DFT results

trigonal ordered Sn₀.₃₇₅Ge₀.₃₇₅Si₀.₂₅ (P3m1), (112̄0) in-plane biaxial strain of -0.5% / SevenNet-0 (machine-learned potential) / atomic volume 27.2 Å3/atom
rhombohedral Li₂CoMn₃O₈ (R3m), (0001) in-plane biaxial strain of -0.5% / PBEsol+U / maximum local spin moment 3.021 μ_B
TaP (I41md), -3% uniaxial strain along [100] / PET-OMAD-S (machine-learned potential) (remark: without LO-TO splitting) / top zone-centre optical mode 399 1/cm [observed: unstrained TaP (non-centrosymmetric body-centred tetragonal (NbAs type), I41md): highest zone-centre phonon 410.9 cm⁻¹ (single crystal, 300 K, polarized micro-Raman)]
monoclinic InScAl₂S₆ (Cm) / HSEsol / calculated band gap E_g 2.38 eV
trigonal ordered Si₀.₀₆₂₅Ge₀.₉₃₇₅ (P3m1), +2% (0001) biaxial strain, out-of-plane dimension fixed / PBEsol (remark: doubtful) / strain energy E_s 9.171 meV per atom
ordered GeS₀.₅Se₀.₅, two-dimensional (2D) nanosheet, biaxial strain ε_∥ = -1.2% / PBE (remark: doubtful) / effective mass of electrons 0.27 m_e
tetragonal WReO₆ (P4/mmm) / MACE-MPA-0 (machine-learned potential) / atomic volume 14.0 Å3/atom
Ge2As2S2Te3 (Cm) / PET-OMat-S (machine-learned potential) / lowest ω_opt(Γ) (< 0 if imaginary) -147.1 1/cm
orthorhombic BC₂N (P222₁), (010) in-plane biaxial strain of -1.6% / PBE / atomic volume 5.8 Å3/atom
orthorhombic ordered Ge₀.₂₅Si₀.₇₅O₂ (Cmmm), applied [010]–[001] shear of +1.12% / rigid-ion Morse (force field) / strain energy E_s 0.360 meV per atom / shear stress σ_s 1.210 GPa
cubic KSrHfBiO₆ (F4̄3m) / BLYP / calculated E_g^dir 1.341 eV
In₂Ga₄Se₃S₃, two-dimensional (2D) nanosheet, +6% uniaxial strain along the shortest lattice vector, other dimensions fixed / PBEsol / effective mass of electrons 0.19 m_e
tetragonal Mn₃Co₉O₁₆ (P4̄m2) / PBE+U / calculated k-mesh bandgap (can be wider than the actual bandgap, values under 0.1 eV given as 0) 1.65 eV
tetragonal NiAg (P4/mmm) / PBE / elastic Debye temperature θ_D 295.3 K
hexagonal manganese(II) telluride (MnTe) (P6₃/mmc), uniaxial [112̄0] strain of -1% / TPSS (remark: not the ground state) / magnetization M 1.94 μB per atom
tetragonal Sn₄As (I4/mmm) / AM05 / average DOS within approximately ±0.2 eV of the Fermi level 0.544 states/eV per atom